alpha-V2O5 (space group Pmmn) (+3% biaxial strain in the (100) plane) was studied in DFT (PBEsol), where its theoretical band gap Eg equals 2.00 eV. As measured, unstrained V2O5 (Pmmn) has an optical gap of 2.31 eV (powder, diffuse reflectance). Within GW (G0W0@r2SCAN), Al4Se3S3 (space group Cm) is found to have a theoretical smallest direct gap of 2.787 eV. Within DFT (PBEsol), B-type Y2O3 (+0.75% uniaxial strain along [100]) is found to have a lowest zone-center optical phonon frequency (negative if imaginary) of 90.68 cm⁻¹. Within DFT (PBEsol), titanite-type CaGe2O5 (space group C2/c) (+2% biaxial strain in the (001) plane) is found to have a lowest zone-center optical phonon frequency (negative if imaginary) of 82.85 cm⁻¹, a one-third of the trace of the high-frequency dielectric tensor of 3.911 and a mean long-wavelength refractive index of 1.978. Cs2CaMgAs2 (space group P-4m2) was studied in HSE06 hybrid DFT, where its average volume per atom equals 34.2 Å3/atom. Within r2SCAN meta-GGA, RbIO3 (space group Pmn2_1) is found to have an average volume per atom of 18.7 Å3/atom. In experiments on RbIO3 (Pm-3m), the volume is 18.47 Å³/atom (diffraction). Within r2SCAN meta-GGA, MgGa4As4Se (space group R3m) (on the lattice of MgAl4As4Se) is found to have a theoretical band gap Eg of 0.76 eV. Cs2LiAg3F6 (space group C2) (on the lattice of Cs2Na3LiF6) was studied in r2SCAN meta-GGA, where its theoretical band gap Eg equals 2.10 eV. Cu2Al2Se3S (space group C2) was studied in DFT (PBEsol), where its electron effective mass equals 0.14 m₀. Within r2SCAN meta-GGA, MgIn2GeN4 (space group I-42m) is found to have an electron effective mass of 0.14 m₀. Ti3Ag (space group P4/mmm) was studied in MACE-MPA-0 (machine-learned potential), where its lowest zone-center optical phonon frequency (negative if imaginary) equals 100.0 cm⁻¹. Within SevenNet-l3i5 (machine-learned potential), TaNb3Ni4Ga4 (space group P-43m) is found to have an average volume per atom of 15.7 Å3/atom. Pt3Ag (space group P4/mmm) was studied in DFT (PBEsol), where its basal-plane ρλ equals 5.146 10⁻¹⁶ Ω m² and its c-axis resistivity–mean free path product equals 8.609 10⁻¹⁶ Ω m². Within MS-B86bl, La2PtCuN (space group P4/mmm) is found to have a density of states within about 0.2 eV of the Fermi energy of 0.592 states/eV per atom. ZrTiZn10 (space group C2/m) was studied in rVV10 (remark: doubtful: it includes the strain energy of another functional's geometry), where its formation energy equals -0.13 eV/atom. Within DFT (PBEsol), Au3InAl2 (space group P4/mmm) is found to have a density of states within about 0.2 eV of the Fermi energy of 0.387 states/eV per atom, a Drude plasma energy ħω_p averaged over directions of 8.283 eV, a bare in-plane plasma frequency ωp,ab of 8.026 eV, a Drude plasma energy ħω_p along the c axis of 8.775 eV, a product of resistivity and electron mean free path, averaged over directions of 8.318 10⁻¹⁶ Ω m² and a basal-plane ρλ of 8.804 10⁻¹⁶ Ω m².